DFT-PBEsol run on TaNb3Si3Ge in Pm, No. 6, +1.2% uniaxial strain parallel to [001] finished: volume = 16.0 Å³ per atom
DFT-PBEsol run on SnHfSiO6 in P2, No. 3, +2% uniaxial strain parallel to [010] finished: volume = 20.0 Å³ per atom
DFT-r2SCAN run on ω-Ti finished: volume = 17.0 Å³ per atom [expt.: Ti (P63/mmc): volume = 17.66 Å³/atom (diffraction)]
DFT-PBE run on Ti4InAlO2 in P-6m2, No. 187, +1.6% isotropic strain within the (10-10) plane finished: volume = 14.1 Å³ per atom
PBE+D3(BJ) run on Cs2NaAuCl6 in I4/mmm, No. 139, +1.2% isotropic strain within the (110) plane finished: volume = 31.3 Å³ per atom
PET-OMat-S (machine-learned potential) run on ilmenite-type MnNiO3, +0.8% isotropic strain within the (0001) plane finished: volume = 10.0 Å³ per atom
DFT-PBE run on HfN in P63/mmc, started as P63/mmc finished: volume = 11.6 Å³ per atom [expt.: HfN (Fm-3m): volume = 11.53 Å³/atom (diffraction)]
DFT-PBEsol run on W8CoNiSi2 in P422 finished: volume = 14.1 Å³ per atom
PET-OMat-S (machine-learned potential) run on Mn2CoPd in P4/mmm, No. 123 finished: volume = 13.5 Å³ per atom
rVV10 run on W2SSe3 in P3m1, No. 156 finished: volume = 20.5 Å³ per atom
DFT-PBEsol run on RuCoNiSi6 in Imm2, No. 44, under 8 GPa pressure finished: volume = 12.9 Å³ per atom
DFT-PBE run on Sn2CTe6 in C222 finished: volume = 44.8 Å³ per atom
PET-OMAD-S (machine-learned potential) run on Si2CGe in P3m1, No. 156, under 16 GPa pressure finished: volume = 12.7 Å³ per atom
DFT (LDA) run on NaLiTe2 in P63/mmc, No. 194 finished: volume = 26.2 Å³ per atom
DFT (LDA) run on LaAgOS in P3m1, No. 156 finished: volume = 20.8 Å³ per atom [expt.: LaAgOS (P4/nmm): volume = 18.74 Å³/atom (diffraction)]
DFT (LDA) run on TaSbO5 in I4mm, at 20 GPa finished: volume = 15.3 Å³ per atom